PBEsol gives trigonal YGa2Al3N6 (space group P3m1) (under biaxial strain of +1% in the (11-20) plane) (remark: doubtful) a directionally averaged hole effective mass (harmonic mean) of 0.547 m_e.
SevenNet-l3i5 (machine-learned potential) gives Mg3InAlO6 (space group R3m) (remark: without LO-TO splitting) a highest Γ-point phonon frequency of 691 cm⁻¹.
SevenNet-0+D3(BJ) (machine-learned potential) gives orthorhombic CdZn2HgSe2Te2 (space group Cmm2) an E_f of -0.4 eV/atom.
non-SCC DFTB (tight binding) gives 8H-SiC (initial space group P63mc, form 1) a volume of 11 A^3/atom. When it is measured, the volume is 10.34 Å³/atom (8-layer polytype, diffraction).
WC gives trigonal AuBiSe2 (space group P3m1) an electronic density of states near the Fermi level (within about 0.2 eV) of 0.261 states/eV per atom and an average Fermi velocity of 4.528 10⁵ m/s.
PBEsol predicts that L21 AuAgZn2 (under biaxial strain of +2.4% in the (001) plane) has an electronic density of states near the Fermi level (within about 0.2 eV) of 0.237 states/eV per atom, an average Fermi velocity of 14.17 10⁵ m/s and an avg. in-plane stress (+ = tension) of 0.976 GPa.
PBEsol gives W2In2BC (space group Amm2) a volumetric mass density of 11.82 g/cm3, an avg. NN distance rNN of 2.334 Å, a unit-cell edge length a of 2.988 Å, a lattice parameter b of 3.015 Å, a unit cell dimension c of 19.35 Å and an average In-site bond length (first coordination sphere) of 2.941 Å.
PET-OMAD-S (machine-learned potential) predicts that YSc2AlN4 (space group I4/mmm) has a volume of 11 A^3/atom.
PBEsol gives hexagonal TiHfSi (space group P63/mmc) (under biaxial strain of +1.2% in the (0001) plane) a softest optical mode frequency at q = 0 (negative if unstable) of 109.4 cm⁻¹.
PBEsol predicts that orthorhombic GaAlP2 (space group Pmc21) (+2.4% [001] uniaxial strain) (remark: without LO-TO splitting) has a highest Γ-point phonon frequency of 428 cm⁻¹.
PBEsol gives hcp Mg an electronic density of states near the Fermi level (within about 0.2 eV) of 0.407 states/eV per atom, an average Fermi velocity of 9.608 10⁵ m/s and a Tm of 944.6 K. In the lab, it shows a melting point of 922 K (hexagonal).
PET-OMAD-S (machine-learned potential) gives rhombohedral HfZrTi2N4 (space group R3m) (under biaxial strain of +2% in the (0001) plane) a volume of 11 A^3/atom.
MACE-MPA-0 (machine-learned potential) predicts that hexagonal MoPb2 (space group P6222) (remark: without LO-TO splitting) has a highest Γ-point phonon frequency of 130 cm⁻¹.
PBE gives InAl2P3 (space group P3m1) (+3.6% shear strain between [0001] and [1-100]) an avg. NN distance rNN of 2.407 Å, a d_min(In–first shell) of 2.503 Å and a distance from indium to the furthest atom in its first coordination sphere of 2.572 Å.
PBE predicts that cubic TlO4Cl (space group F-43m) (under biaxial strain of +1.5% in the (001) plane) has a strain energy per atom of 0.223 meV/atom and an avg. in-plane stress (+ = tension) of 0.265 GPa.
r²SCAN+D3(BJ) predicts that trigonal Hg2Zn4Se3Te3 (space group P3m1) has a volume of 27 A^3/atom.
r²SCAN+rVV10 gives trigonal AgSbCl2I2 (space group P3m1) an electronic density of states near the Fermi level (within about 0.2 eV) of 0.495 states/eV per atom.
PBEsol gives tetragonal Sc3In2N5 (space group I4/mmm) a softest optical mode frequency at q = 0 (negative if unstable) of 101.1 cm⁻¹.
PBEsol gives wurtzite GaP (space group P63mc) (-1% uniaxial strain along [11-20]) a volume of 20 A^3/atom. In the lab, unstrained GaP (F-43m) shows a volume of 20.24 Å³/atom (diffraction).
PBEsol gives face-centered cubic Ru an electronic density of states near the Fermi level (within about 0.2 eV) of 1.101 states/eV per atom and an average Fermi velocity of 6.672 10⁵ m/s.
PET-MAD-S 1.6 (machine-learned potential) gives Sr2Ti2O5Te (space group I422) (at 2 GPa) a volume of 15 A^3/atom.
PBE gives Pd2Co2GeSi (space group P-6m2) (remark: not the ground state) a magnetization M of 0.4 μ_B/atom.
r²SCAN+D4 gives delta-MgB2H8 a directionally averaged hole effective mass (harmonic mean) of 1.996 m_e.
LDA gives HfSi2 (space group P6/mmm) an electronic density of states near the Fermi level (within about 0.2 eV) of 0.523 states/eV per atom and an average Fermi velocity of 7.570 10⁵ m/s.